First-principles data

Compound, Space group, Method, Remark, net spin moment [μB per atom], lab value
M-type hexaferrite SrFe₁₂O₁₉, -, LAK, -, 0.62, saturation moment per atom = 0.644 μB (magnetoplumbite)
TiBr2, P-3m1, PBE+D3, in its own antiferromagnetic order, 0.00, -
Y₂Fe₁₄B, "P4₂/mnm, no. 136", PBE, -, 1.80, "saturation moment per atom = 1.79 μB (tetragonal R2Fe14B, 77 K)"
β-sodium ferrite, -, PBEsol, in its own antiferromagnetic order, 0.00, "NaFeO2 (R-3m): saturation moment per atom = 1.25 μB (in a saturating field, pulsed-field magnetization to 25 T)"
Li2EuGeS4, I-42m, B3LYP, in its own antiferromagnetic order, 0.00, -
TiFe, Pm-3m, optB86b-vdW, -, 0.00, -
MgCu2-type cerium dialuminide, -, revTPSS, -, 0.32, -
spinel cadmium chromium selenide, -, vdW-DF2, -, 0.86, "saturation moment per atom = 0.849 μB (spinel, single crystal, 4.2 K, flux grown)"
Mo₅Ge₃, "P6₃/mcm, no. 193", AM05, -, 0.00, -
Fe2CoGa, F-43m, r2SCANh, -, 1.77, "Fe2CoGa (L2_1, Fm-3m): saturation moment per atom = 1.27 μB"
uranium trisilicide (USi₃), "Pm3̄m, no. 221", vdW-DF2, -, 0.00, -
BaY2CuO5, Pnma, HSE06+D3, in its own antiferromagnetic order, 0.00, -